Simulation summary

According to PBE, LiCr₂Te₄ (C2/m, no. 12) has a magnetization M of 0.8 μ_B/atom.

According to PBE, BaCrSe₂ (Cmcm, no. 63) has a theoretical minimum direct band gap of 0.92 eV.

At the r2SCAN+U level, Na₂Ni₂F₉ (R3, no. 146) shows a heat of formation of -2.1 eV atom⁻¹.

At the PBE level, LiLa4RhSi4 (P21/m) shows a magnetization M of 0.1 μ_B/atom.

According to HSE06, Li3CuCl4 (I-42m) has a theoretical VBM–CBM gap of 4.7 eV.

According to r2SCAN, KAuSe₂ (P2/m, no. 10) has a heat of formation of -0.7 eV atom⁻¹.

Experimentally, BeS (F-43m) has a density of 2.36 g/cm³ (cubic, 298 K) and a cohesive energy of 824 kJ/mol (heats of formation). At the r2SCAN level, zinc-blende beryllium monosulfide (F4̄3m, no. 216) shows a calculated density of 2.36 g/cm3, an energy relative to competing phases of -1222 meV/atom and a cohesion energy of 4.60 eV atom⁻¹.

When GeSe (Pnma) is measured, the volume is 22.91 Å³/atom (diffraction). At the rev-vdW-DF2 level, α-germanium(II) selenide (Pnma, no. 62) shows a volume per atom of 24 Å^3/atom.